* stannite Cu2MnS4Sn: r2SCAN lowest optical phonon at the zone centre (negative if imaginary) 71.35 cm⁻¹
* MgRu2Ta (Fm-3m): CHGNet 0.3.0 (machine-learned potential) lowest optical phonon at the zone centre (negative if imaginary) 64.11 cm⁻¹
* anduoite (As2Ru), uniaxially strained by +3% along [001]: PBEsol lowest optical phonon at the zone centre (negative if imaginary) 128.0 cm⁻¹, mean lattice thermal conductivity at 300 K 33.87 W/(m K), mean lattice thermal conductivity at 300 K with a single isotope of each element 36.25 W/(m K); vs experiment: unstrained As2Ru (Pnnm): thermal conductivity = 16 W/(m K) (polycrystal, 295 K, laser flash)
* MoNb3W2 (P2/m), uniaxially strained by +1.5% along [001]: PBEsol lowest optical phonon at the zone centre (negative if imaginary) 106.2 cm⁻¹
* AgInMg2Se4 (I-42m), -0.75% equibiaxial strain in (100): HSE06 lowest optical phonon at the zone centre (negative if imaginary) 48.65 cm⁻¹
* CuNi2Ta (Pmmm), keeping the TaPt2Cu lattice: MACE-MPA-0 (machine-learned potential) lowest optical phonon at the zone centre (negative if imaginary) 69.90 cm⁻¹
* Cu2NiSr (R-3m): PBEsol lowest optical phonon at the zone centre (negative if imaginary) 69.61 cm⁻¹, resistivity from phonons at 300 K (in the basal plane) 5.790 μΩ cm, resistivity from phonons at 300 K (along c) 20.47 μΩ cm, electron-phonon coupling constant λ 0.156, electrons' mean free path at 300 K 17.77 nm
* CsCl3 (R-3m): LDA lowest optical phonon at the zone centre (negative if imaginary) 81.07 cm⁻¹
* BiInS3 (P21/m): PBEsol lowest optical phonon at the zone centre (negative if imaginary) 40.03 cm⁻¹, mean lattice thermal conductivity at 300 K 1.912 W/(m K), mean lattice thermal conductivity at 300 K with a single isotope of each element 1.912 W/(m K)
* SrMg2Rh (R3m): PBEsol lowest optical phonon at the zone centre (negative if imaginary) 83.18 cm⁻¹, resistivity from phonons at 300 K (in the basal plane) 18.53 μΩ cm, resistivity from phonons at 300 K (along c) 37.28 μΩ cm, electron-phonon coupling constant λ 0.297, electrons' mean free path at 300 K 9.038 nm
* GaAlPSb (Pmc21), on the lattice of GaAlAsSb: LDA lowest optical phonon at the zone centre (negative if imaginary) 57.73 cm⁻¹
* GeMn4Pd4 (I4/mmm): PBEsol (remark: not the ground state) lowest optical phonon at the zone centre (negative if imaginary) 102.3 cm⁻¹
* CaCoF6 (R-3m), on the lattice of BaCoF6: r2SCAN lowest optical phonon at the zone centre (negative if imaginary) -145.7 cm⁻¹
* C5MoNb2W2 (P3m1): PBEsol lowest optical phonon at the zone centre (negative if imaginary) 95.56 cm⁻¹, resistivity from phonons at 300 K (in the basal plane) 24.82 μΩ cm, resistivity from phonons at 300 K (along c) 99.22 μΩ cm, electron-phonon coupling constant λ 0.562, electrons' mean free path at 300 K 4.665 nm
* 1T-NbTe2 (P-3m1), uniaxially strained by +2.25% along [11-20]: vdW-DF2 lowest optical phonon at the zone centre (negative if imaginary) 94.57 cm⁻¹
* Br6Cs2W (Fm-3m): PBEsol lowest optical phonon at the zone centre (negative if imaginary) 44.09 cm⁻¹
* AlF6Ni (C2/m): rVV10 lowest optical phonon at the zone centre (negative if imaginary) 125.0 cm⁻¹
* AsBaFe2P (I4mm), uniaxially strained by -1.5% along [100]: PET-OMat-S (machine-learned potential) lowest optical phonon at the zone centre (negative if imaginary) 88.97 cm⁻¹
* AlCu2W (P4/mmm): PBEsol lowest optical phonon at the zone centre (negative if imaginary) 131.3 cm⁻¹
* Au2HgSiS3Se (Cm): r2SCAN lowest optical phonon at the zone centre (negative if imaginary) 17.08 cm⁻¹
* CdHg4SSe4 (Imm2): PBEsol lowest optical phonon at the zone centre (negative if imaginary) 18.49 cm⁻¹
* HgNaSbSe4 (I-4): r2SCAN lowest optical phonon at the zone centre (negative if imaginary) 23.89 cm⁻¹, mean electronic relative permittivity 5.602, long-wavelength refractive index (mean over directions) 2.367
* Al4BiNP2 (Pmm2): PET-OMAD-S (machine-learned potential) lowest optical phonon at the zone centre (negative if imaginary) 55.40 cm⁻¹
* In5S3Sb3 (Pmm2): PBEsol lowest optical phonon at the zone centre (negative if imaginary) 26.50 cm⁻¹
* Y4Pd3PtBi4 (P-43m): r2SCAN lowest optical phonon at the zone centre (negative if imaginary) 76.08 cm⁻¹
* AsCd2P3Sn2 (C2): LDA lowest optical phonon at the zone centre (negative if imaginary) 54.30 cm⁻¹
* CuMgO2 (Cmme), uniaxially strained by -1.5% along [010]: r2SCAN lowest optical phonon at the zone centre (negative if imaginary) 143.0 cm⁻¹
* GeSi (R-3m), +3% biaxial strain in (11-20), no Poisson relaxation: r2SCAN lowest optical phonon at the zone centre (negative if imaginary) 61.73 cm⁻¹
* HfAuNiCu (Pmmm): PBEsol lowest optical phonon at the zone centre (negative if imaginary) 47.93 cm⁻¹
* CdHgSeTe (Cm): r2SCAN lowest optical phonon at the zone centre (negative if imaginary) 18.64 cm⁻¹
* Ba3RhO6 (C2/m): MACE-MPA-0 (machine-learned potential) (remark: not the ground state) lowest optical phonon at the zone centre (negative if imaginary) 75.18 cm⁻¹
* Cu2NiO2 (P-3m1): PBEsol lowest optical phonon at the zone centre (negative if imaginary) -62.95 cm⁻¹